Computed values

| Compound | Symmetry | System | Theory | Result | expt. |
|---|---|---|---|---|---|
| paramontroseite VO2 | Pnma, orthorhombic | +2% [001] uniaxial strain | DFT-LDA | calculated band gap 0.00 eV | unstrained VO2 (phase not stated): band gap = 0.67 eV (semiconducting state, below transition) |
| Al1 In1 S2 Te2 Zn1 | C2, monoclinic | - | r2SCAN meta-GGA | average volume per atom 27.7 A^3/atom | - |
| Co1 F6 Hf1 | R-3, rhombohedral | - | WC | net spin moment 0.38 μ_B/atom | - |
| β-PbO2 | P42/mnm, tetragonal | +1% equibiaxial strain in (110), other strain components zero | r2SCAN meta-GGA | mean nearest-neighbour distance 2.184 Å; minimum first-shell coordination distance d_min of O 2.174 Å; maximum first-shell bond length around oxygen 2.203 Å | - |
| Ag1 Cs4 Li3 Te8 Ti2 | C2, monoclinic | +2% equibiaxial strain in (001), other strain components zero | HSE06 hybrid DFT | calculated direct band gap 2.318 eV | - |
| Ag7Pb | Fm-3m | - | DFT (PBEsol) | bulk modulus B 101 GPa | - |
| ordered In0.625Ga0.375As | Pmm2, orthorhombic | - | M11 | calculated direct band gap 4.145 eV | - |
| Al2 As3 In1 | Cmc21, orthorhombic | +1.5% [001] uniaxial strain | MACE-MPA-0 (machine-learned potential) | average volume per atom 25.5 A^3/atom | - |
| As1 Ga1 | P63/mmc, hexagonal | - | HSE06 hybrid DFT | average volume per atom 19.0 A^3/atom | As1 Ga1 (F-43m): volume = 22.59 Å³/atom (diffraction) |
| In2 Ni3 Pd2 | C2/m, monoclinic | sheared by +3% between the [100] and [010] axes | HSE06 hybrid DFT | density of states N(E) averaged over approximately EF ± 0.2 eV 0.390 states/eV per atom; elastic strain energy 2.367 meV atom⁻¹; shearing stress (τ) 1.791 GPa | - |
| Zn3SnS4 | Pm-3m | - | DFT (PBEsol) | Voigt-Reuss-Hill Poisson ratio ν_VRH 0.296; longitudinal wave velocity of the polycrystalline aggregate 5.149 km s⁻¹; shear sound speed (polycrystalline) 2.772 km s⁻¹; elastic Debye temperature θD 353.6 K | - |
| Ba3 Cu2 Mg2 Sb4 | P-3m1, trigonal | - | PBE0 | calculated band gap 1.34 eV | - |